DFT results

TcCl6 (P-31m) was studied in rev-vdW-DF2, where its density of states within about 0.2 eV of the Fermi level equals 0.630 states/eV per atom, its spin polarisation near the Fermi level equals 59.38 % and its largest spin moment on one atom equals 0.799 μB.
Within r²SCAN+rVV10, Zr8Cr (I4/mmm) is found to have a density of states within about 0.2 eV of the Fermi level of 1.436 states/eV per atom.
In4AlN4As (R3m) (+1.2% [0001] uniaxial strain) was studied in r²SCAN, where its lattice constant a equals 3.543 Å, its lattice constant c equals 45.99 Å, its density equals 6.149 g/cm³, its mean distance to the nearest neighbour equals 2.137 Å, its shortest distance from Al to its first shell of neighbours equals 1.872 Å and its longest distance from Al to its first shell of neighbours equals 2.110 Å.
Within BEEF-vdW, CoPt3 (Pm-3m) (+1.5% [110] uniaxial strain) is found to have a volume of 15.0 Å³/atom. In experiments on unstrained CoPt3 (Pm-3m), the volume is 14.06 Å³/atom (diffraction).
InBi4Se7 (P-3m1) was studied in r²SCAN+rVV10 (remark: doubtful: the average over energy may be far from the value at the Fermi level itself, and can even change the other way), where its density of states within about 0.4 eV of the Fermi level equals 0.238 states/eV per atom.
Nb7Mo (P4/mmm) (+0.75% biaxial strain in the (110) plane) was studied in r²SCAN+D3(BJ), where its volume equals 17.4 Å³/atom.
Within HSE06, Cd8Ge (I4/mmm) is found to have a calculated band gap of 0.00 eV.
In5AlN3As3 (P3m1) (+3% shear, axes [0001] and [11-20]) was studied in HSE06, where its density of states within about 0.4 eV of the Fermi level equals 0.060 states/eV per atom.
Within PBEsol, CdSe (I-43m) (on the lattice of HgSe) is found to have an onset of strong absorption (10 per μm) of 2.239 eV, a reflectance at 589 nm of 22.34 %, a refractive index at 589 nm of 2.720, an extinction coefficient at 589 nm of 0.416, a refractive index at 193 nm of 1.933 and an extinction coefficient at 193 nm of 1.770. When unstrained CdSe (P63mc) is measured, the refractive index is 2.5 (single crystal, at 10000 nm).
Li2SiTe3 (Imm2) was studied in HSE06, where its volume equals 29.3 Å³/atom.
Within HSE06, Ti5Mo4 (P-3m1) is found to have a calculated band gap of 0.00 eV.
CaCoGe (P4/nmm) (external pressure of 6 GPa) was studied in HISS, where its volume equals 17.3 Å³/atom.
Within EAM (force field), FePt2Ni (I4/mmm) is found to have a bulk modulus of 211 GPa.
RhCu2Al4 (Cmmm) (-2% biaxial strain in the (001) plane) was studied in PET-OMat-S (machine-learned potential), where its volume equals 14.2 Å³/atom.
Zr3Ga3Al2 (Pmmm) was studied in r²SCAN, where its density of states within about 0.2 eV of the Fermi level equals 0.452 states/eV per atom, its shear modulus (Hill average) equals 68.57 GPa, its Young's modulus (Hill average) equals 169.2 GPa, its Poisson's ratio (Hill average) equals 0.234, its longitudinal speed of sound in a polycrystal equals 5.668 km/s and its transverse speed of sound in a polycrystal equals 3.341 km/s.
Ca2Ni3PdGe2P2 (C2) was studied in PET-OMat-S (machine-learned potential), where its energy of formation equals -0.72 eV/atom.